HSE06@PBE predicts that monoclinic ordered ZnS0.875Se0.125 [Pm] (+3% uniaxial strain along [010]) has a calculated bandgap of 2.85 eV.
DFT (PBEsol) gives tetragonal Co2ZrSi2 [I4/mmm] an a-axis length of 3.703 angstrom, a c lattice constant of 9.585 angstrom, a theoretical density of 6.703 g/cc and an average nearest-neighbor distance of 2.350 angstrom.
DFT (PBE) predicts that cubic SrPbTi2O6 [Fm-3m] (+0.75% uniaxial strain along [111]) has a total energy per atom referenced to zero strain of 0.500 meV/atom and a tension-positive uniaxial stress of 1.905 GPa.
PET-OMat-S (machine-learned potential) gives monoclinic Na6ZnSn2 [C2/m] (+2.4% biaxial strain in the (010) plane) a total energy per atom referenced to zero strain of 3.352 meV/atom and a mean in-plane stress σ∥ (positive = tensile) of 0.753 GPa.
DFT (PBEsol) predicts that tetragonal TaNbN [P4/nmm] (-2% biaxial strain in the (110) plane) has an out-of-plane strain ε⊥ for the (110) orientation of 1.401 %.
rigid-ion Morse (force field) predicts that MgZnO2 [R-3m] (-1.5% biaxial strain in the (0001) plane, other dimensions held) (remark: without LO-TO splitting) has an ω_max(Γ) of 734 cm^-1.
DFT (r2SCAN) predicts that orthorhombic LaNiGa2 [Cmmm] (at 3 GPa) has a cell volume per atom of 19.1 A^3/atom.
DFT (r2SCAN) predicts that tetragonal Nb2RuCu [P4/mmm] (-3% uniaxial strain along [001], other dimensions held) has a DOS within ~0.2 eV of EF of 0.709 states/eV per atom, a mean Fermi speed of 3.183 10⁵ m/s, a total energy per atom referenced to zero strain of 11.42 meV/atom and a tension-positive uniaxial stress of -7.805 GPa.
DFT (PBE) predicts that tetragonal ordered SrHf0.5Ti0.5O3 [I4/m] (+3.6% biaxial strain in the (001) plane) (remark: doubtful) has a hole effective mass (harmonic mean over directions) of 1.673 m0.
DFT (PBE) gives tetragonal KCu4O3 [P4/mmm] a DOS within ~0.2 eV of EF of 0.665 states/eV per atom.
PET-OMat-S (machine-learned potential) gives ilmenite-type NaNbO3 [R-3] (-1% uniaxial strain along [11-20]) a total energy per atom referenced to zero strain of 0.560 meV/atom and a tension-positive uniaxial stress of -1.322 GPa.
DFT (PBE) predicts that Ag3NbSe4 [P-43m] (remark: without LO-TO splitting) has an ω_max(Γ) of 274 cm^-1.
DFT (r2SCAN) predicts that orthorhombic PbPdS2 [Imma] (at 2 GPa) has a largest Pd–ligand distance in the first coordination shell of 2.330 angstrom and a volume change of -4.362 %.
DFT (PBE) predicts that SrPbO3 [Cmcm] has a cell volume per atom of 15.1 A^3/atom. In the lab, SrPbO3 (Pnma) shows a volume of 14.54 Å³/atom (diffraction).
DFT (PBE) gives tetragonal YNi2Si2 [I4/mmm] a DOS within ~0.2 eV of EF of 0.607 states/eV per atom.
GFN1-xTB (tight binding) predicts that rhombohedral Pb3ZnTe4 [R-3m] (remark: without LO-TO splitting) has an ω_max(Γ) of 164 cm^-1.
DFT (PBEsol) predicts that Sn3SiGe4 [P-43m] (+0.8% biaxial strain in the (001) plane) has a DOS within ~0.2 eV of EF of 0.047 states/eV per atom.
HSEsol predicts that hexagonal Sc2O2S [P6_3/mmc] has a calculated bandgap of 3.18 eV.
DFT (PBE) gives tetragonal Ir2NiCu [I4/mmm] an ab-plane ρ × λ of 5.469 10⁻¹⁶ Ω m² and a (ρλ)_c of 7.164 10⁻¹⁶ Ω m².
DFT (LDA) predicts that anti-K2NiF4-type Ba4As2O has an electron effective mass of 0.21 m0.
DFT (PBE) gives orthorhombic TiW [Cmmm] (+1.2% uniaxial strain along [001]) a cell volume per atom of 16.2 A^3/atom.
DFT (PBEsol) predicts that hexagonal TbCdAs [P-6m2] has a calculated bandgap of 0.00 eV.
DFT (PBEsol) gives NiAgCu2 [I-4m2] (+1.2% uniaxial strain along [110]) a cell volume per atom of 12.4 A^3/atom.
GW (G0W0 from PBEsol) gives rocksalt CsF (+1.5% biaxial strain in the (001) plane) a calculated bandgap of 8.23 eV. When unstrained CsF (rocksalt, Fm-3m) is measured, the band gap is 9.9 eV.
HSE06@PBE gives a 2D sheet of ordered HfS0.5Se1.5 (+1.5% biaxial strain in its plane) a conduction band minimum below the vacuum level of 4.63 eV.
DFT (PBE) predicts that orthorhombic LiAg3Pd2H4 [Amm2] (+2% uniaxial strain along [100]) has a DOS within ~0.2 eV of EF of 0.130 states/eV per atom, a total energy per atom referenced to zero strain of 0.709 meV/atom and a tension-positive uniaxial stress of 1.112 GPa.
rigid-ion Morse (force field) predicts that LiNbO3-type ZnSnO3 [R3c] (+2% uniaxial strain along [11-20], other dimensions held) has a total energy per atom referenced to zero strain of 4.122 meV/atom and a tension-positive uniaxial stress of 5.904 GPa.
B3LYP gives monoclinic SiS2 [P2_1/c] (+1.5% biaxial strain in the (100) plane, other dimensions held) a calculated bandgap of 4.54 eV.
DFT (r2SCAN) predicts that monoclinic Ge2SiN4 [Cc] (-3% uniaxial strain along [010], other dimensions held) has an electron effective mass of 0.33 m0.
SevenNet-0 (machine-learned potential) gives rhombohedral ScAlO3 [R-3] a cell volume per atom of 10.3 A^3/atom. When ScAlO3 (Pnma) is measured, the volume is 9.30 Å³/atom (293 K, diffraction).
PBE+D3(BJ) predicts that VSeS [P-6m2] has a net magnetization of 0.27 Bohr magnetons per atom.
LAK gives monoclinic ordered Si0.5Ge2.5N4 [Pm] (remark: doubtful) a hole effective mass (harmonic mean over directions) of 6.734 m0.